## gadolinium scandium thallium oxide (Gd2Sc2Tl2O) (I4/mmm)
DFT-r2SCAN results
calculated energy band gap: 0.00 eV

## intermetallic Nb4Ir5Zn (P4/mmm)
DFT-r2SCAN results
calculated energy band gap: 0.00 eV

## strontium niobium vanadium oxide (Sr2NbVO6) (I4/m)
GW (G0W0@HSE06) results
calculated energy band gap: 1.91 eV

## niobium ruthenium telluride (Nb2RuTe4) (C2/m)
DFT-HSE06 results
calculated energy band gap: 0.00 eV

## LiPdPt6 (Fm-3m)
DFT-r2SCAN results
calculated energy band gap: 0.00 eV

## titanium manganese platinum carbide (Ti2MnPtC) (P4/mmm)
DFT-r2SCAN results
calculated energy band gap: 0.00 eV

## hP12-WB2 (P63/mmc)
DFT-r2SCAN results
calculated energy band gap: 0.00 eV
experiment: band gap = 0 eV (metallic, no gap)

## Ca2GeSi (Amm2)
DFT-r2SCAN results
calculated energy band gap: 0.00 eV

## VMnRuAl (P4mm)
DFT-r2SCAN results
calculated energy band gap: 0.00 eV

## vanadium tungsten oxide (VWO4) (Pbcn)
DFT-HSE06 results
calculated energy band gap: 0.00 eV

## intermetallic Ba2SrCa7 (Cmmm)
DFT-r2SCAN results
calculated energy band gap: 0.00 eV

## intermetallic AgGaSn (Imm2)
DFT-r2SCAN results
calculated energy band gap: 0.00 eV